DFT results

rhombohedral germanium(II) telluride, (0001) in-plane biaxial strain of +0.75%
functional: HSE06@PBE
calculated lowest direct band-gap energy E_dir: 1.053 eV

ordered InP₀.₇₅As₀.₂₅ in Amm2, #38
functional: HSE06@PBE
calculated lowest direct band-gap energy E_dir: 0.750 eV

Al1 As1 Ga1 Sb1 in R3m, #160
functional: PBE
calculated lowest direct band-gap energy E_dir: 0.518 eV

ZrSe2 in P-3m1, -2% uniaxial strain along [1-100]
functional: HSE06
remark: doubtful: the step to a band edge, which was taken from another method's bands, may not hold here
calculated lowest direct band-gap energy E_dir: 1.593 eV
experimental value: unstrained ZrSe2 (P-3m1): smallest direct gap 1.61 eV

ordered In₀.₅Ga₀.₅N in P3m1, #156, [0001] axis strained uniaxially by +1%
functional: GW (G0W0@PBE)
calculated lowest direct band-gap energy E_dir: 0.706 eV
experimental value: In0.5Ga0.5N (alloy, wurtzite, P63mc): band gap 1.75 eV (film, 295 K, optical absorption)

As1 Br1 Sn2 in Pmn2₁, #31, ε_biax = +2% in the (010) plane, all other strains zero
functional: rev-vdW-DF2
calculated lowest direct band-gap energy E_dir: 0.792 eV

ordered Zr₀.₂₅Ti₀.₇₅O₂ in Pm, #6, +2% [100] uniaxial strain, lateral dimensions fixed
functional: SCAN
calculated lowest direct band-gap energy E_dir: 3.534 eV

LiAlH4 in I41/a, +1% uniaxial strain along [001]
functional: HSE06@PBE
calculated lowest direct band-gap energy E_dir: 4.884 eV

Ge6 Si5 Sn1 in C2, #5, [010] axis strained uniaxially by +2%
functional: GFN1-xTB (tight binding)
calculated lowest direct band-gap energy E_dir: 0.449 eV

Hf1 Pt1 S4 in P2/m, #10
functional: PBE+D3(BJ)
calculated lowest direct band-gap energy E_dir: 0.915 eV

Ag1 Ga1 O4 Sr2 in P4/mmm, #123, +3% shear deformation between [110] and [001]
functional: HSE06@PBE
calculated lowest direct band-gap energy E_dir: 3.249 eV

Ge2 Mg1 O6 Zn1 in R3, #146, at the lattice parameters of MgZnSn₂O₆
functional: HSE06
calculated lowest direct band-gap energy E_dir: 3.481 eV